| Crystal | Space group | Case | Method | Calculated energy gap [eV] | experimental value |
|---|---|---|---|---|---|
| AlGaNSb | No. 26 | at the lattice parameters of GaAlNAs | HSE06 | 0.0 | - |
| YTlTe2 | I4/mcm | on the lattice of ScTlTe2 | WC | 0.6 | - |
| Zr2LaNaO6 | No. 121 | (001) plane strained biaxially by +1% | PBE | 3.6 | - |
| hexagonal GaP | - | (0001) plane strained biaxially by -1.5% | GW (G0W0 from PBE) | 2.0 | GaP (P63mc): band gap 2.19 eV (nanostructure, film, 10 K, photoluminescence excitation) |